Calculated properties

rock-salt LuBi in Fm-3m (-0.5% uniaxial strain along [001]) was studied in PBEsol, where its volume equals 28.7 Å³/atom.

Within PBEsol, VAgF6 in R-3, #148 is found to have a bulk modulus of 13 GPa.

Within PBEsol, hafnium zirconate (HfZrO4) in P-4m2, #115 ((001) biaxial strain, ε_∥ = +2.4%, ε_⊥ = 0) is found to have an electron effective mass of 0.78 m_e.

InZnLa in P6_3mc, #186 was studied in PET-MAD-S 1.6 (machine-learned potential), where its volume equals 25.6 Å³/atom.

Within r²SCAN, VTlAgF6 in F-43m, #216 is found to have a magnetic moment of 0.11 μB/atom.

C2H9N4O4P in Cc, #9 was studied in MACE-MPA-0+D3(BJ) (machine-learned potential), where its formation energy equals -0.92 eV/atom.

La2SiBr2 in R-3m, #166 was studied in rVV10, where its shear modulus (Hill average) equals 15.19 GPa, its Young's modulus (Hill average) equals 38.67 GPa, its elastic constant C11 equals 67.30 GPa, its elastic constant C12 equals 19.96 GPa and its elastic constant C13 equals 16.20 GPa.

Within HSE06, Sc8Pt4Cu2ZnCd in P2/m (-1.6% biaxial strain in the (001) plane) is found to have a density of states within about 0.4 eV of the Fermi level of 0.458 states/eV per atom, an energy relative to the unstrained cell of 5.839 meV/atom and a mean in-plane stress, positive in tension of -3.301 GPa.

ZnCdSe2 in P3m1, #156 (under biaxial strain of -2.4% in the (0001) plane) was studied in PET-OMat-S+D3(BJ) (machine-learned potential), where its lowest optical phonon at the zone centre (negative if imaginary) equals 35.57 cm⁻¹.

calcium nitride fluoride (Ca2NF) in Fd-3m, #227 was studied in PBEsol, where its formation energy equals -2.13 eV/atom.

Within PET-OMat-S (machine-learned potential), Zr2TiWSi4 in Pm (+1.5% biaxial strain in the (001) plane) is found to have an energy relative to the unstrained cell of 6.798 meV/atom and a mean in-plane stress, positive in tension of 4.271 GPa.

HfZr3O8 in P1 (+1.5% biaxial strain in the (001) plane) was studied in r2SCAN+rVV10, where its computed band gap equals 4.25 eV.

Within PBEsol, CuCo3Se4S4 in C2/m, #12 (under +3% shear between [010] and [100]) is found to have a computed band gap of 0.00 eV.

Within r²SCAN, CaAl2P2 in P63/mmc is found to have a bulk modulus of 74 GPa.

LaFCl2 in R3m, #160 was studied in rev-vdW-DF2, where its volume equals 23.7 Å³/atom.

Within PBEsol, OsAsP in P2/m, #10 is found to have a volume of 15.7 Å³/atom.

Cd3HgS3Te in P3m1, #156 was studied in MACE-MPA-0 (machine-learned potential), where its elastic constant C44 equals 11.97 GPa, its Poisson's ratio (Hill average) equals 0.356, its longitudinal speed of sound in a polycrystal equals 3.311 km/s, its transverse speed of sound in a polycrystal equals 1.567 km/s and its elastic Debye temperature equals 170.8 K.

Mg2Pb3S3Se2 in Imm2 (+2% biaxial strain in the (001) plane, other dimensions held) was studied in HSE06, where its mean distance to the nearest neighbour equals 2.773 Å, its shortest distance from Pb to its first shell of neighbours equals 2.826 Å and its longest distance from Pb to its first shell of neighbours equals 3.216 Å.

Ni7Fe3 in C2/m, #12 was studied in r²SCAN, where its density of states within about 0.2 eV of the Fermi level equals 0.643 states/eV per atom, its spin polarisation near the Fermi level equals -56.01 % and its largest spin moment on one atom equals 3.188 μB.

K5AgO2Po in P4/mmm was studied in PBEsol (remark: without LO-TO splitting), where its highest zone-center phonon equals 531 cm-1.

AlNb2C MAX phase (uniaxial strain ε = +1.2% along [11-20]) was studied in PET-MAD-S 1.6 (machine-learned potential), where its energy relative to the unstrained cell equals 1.581 meV/atom and its uniaxial stress, positive in tension equals 2.949 GPa.

Within PBEsol+DMFT, H4NiO2F2 in C2/m, #12 is found to have a largest lasting moment of a d shell in the paramagnet of 1.912 μB and a largest instantaneous moment of a d shell of 1.933 μB.

Within PBEsol, Fe3As in P6_3/mmc, #194 (remark: without LO-TO splitting) is found to have a highest zone-center phonon of 283 cm-1.

Within rVV10, α-O in C2/m (started as C2/c) is found to have a bulk modulus of 5 GPa. Measurements on it find a bulk modulus of 3.6 GPa (at 8 K, from the isothermal compressibility).

Sn2Hf2S7Se in P3m1, #156 was studied in rVV10, where its computed smallest direct gap equals 1.090 eV.

Within PBEsol, rutile vanadium(IV) oxide (uniaxial strain ε = -2.25% along [110]) is found to have a volume of 9.5 Å³/atom. As measured, unstrained VO2 (P42/mnm) has a volume of 9.77 Å³/atom (diffraction).

Ga3Au3Se4Te2 in Cm, #8 (using the In3Ga3Se4Te2 cell parameters) was studied in rVV10, where its density of states within about 0.4 eV of the Fermi level equals 0.381 states/eV per atom.

Within LAK, AlLiCs2H6 in Fm-3m, #225 (using the Rb2LiAlH6 cell parameters) is found to have a hole mass (harmonic mean over directions) of 0.854 m_e and a median energy of the optical transitions of 8.196 eV.

Cd3ZnO4 in Cmmm was studied in MACE-MPA-0 (machine-learned potential), where its volume equals 12.8 Å³/atom.

Within r²SCAN, vanadium(II) sulfide (VS) in Pnma, #62 (uniaxial strain ε = -1.6% along [100]) is found to have a longest distance from V to its first shell of neighbours of 2.521 Å.

Within HSE06, Co2YCaSi in Imm2, #44 is found to have a density of states within about 0.2 eV of the Fermi level of 0.371 states/eV per atom, a shear modulus (Hill average) of 32.30 GPa, a Young's modulus (Hill average) of 85.41 GPa, a Poisson's ratio (Hill average) of 0.322, a longitudinal speed of sound in a polycrystal of 4.928 km/s and a transverse speed of sound in a polycrystal of 2.524 km/s.

scandium monoantimonide (ScSb) in Pm-3m, #221 was studied in MS-PBEl, where its density of states within about 0.2 eV of the Fermi level equals 1.187 states/eV per atom.